Ag2FeGeSe4 (Pmn21)
functional: r²SCAN
remark: not the ground state
cell volume per atom: 25 Å³ per atom

RbIrSbO6 (P312)
functional: PBEsol
magnetization M: 0.2 Bohr magnetons per atom

WC-type ZrSe (P-6m2)
functional: LDA
bulk modulus K: 137 GPa

HfS3 (P2_1/m), ε_[010] = -0.5%, uniaxial
functional: HSE06+D3
cell volume per atom: 21 Å³ per atom

HfCuIn (P-62m)
functional: SevenNet-0 (machine-learned potential)
remark: doubtful: it relaxed to a cell whose proportions differ from the given one's by over 8%
arithmetic mean of the Voigt and Reuss shear moduli: 17.84 GPa
VRH Young's modulus: 50.87 GPa
elastic tensor component C11: 136.0 GPa
elastic tensor component C12: 96.82 GPa
elastic tensor component C13: 109.7 GPa
elastic tensor component C33: 119.1 GPa

Kr (P6_3/mmc)
functional: HSE06+D3
remark: doubtful: two programs disagree under rVV10
c: 7.057 Å
experimental value: Kr (P63/mmc): c = 6.53 Å (film, 26 K)

alpha-PbO2 (Pbcn), ε_[100] = -0.8%, uniaxial
functional: LDA
remark: doubtful: it relaxed to a cell whose proportions differ from the given one's by over 8%
cell volume per atom: 13 Å³ per atom
experimental value: unstrained PbO2 (Pbcn): volume 13.49 Å³/atom (diffraction)

NpIr2 (R-3m)
functional: PBEsol+SOC
density of states within about 0.4 eV of the Fermi energy: 1.945 states/eV per atom
maximum atom-resolved spin moment: 2.609 μB
maximum absolute local orbital moment: 2.333 μB
experimental value: NpIr2 (cubic Laves phase (MgCu2 type), Fd-3m): ordered moment 0.6 μB (for Np, neutron diffraction or Mössbauer)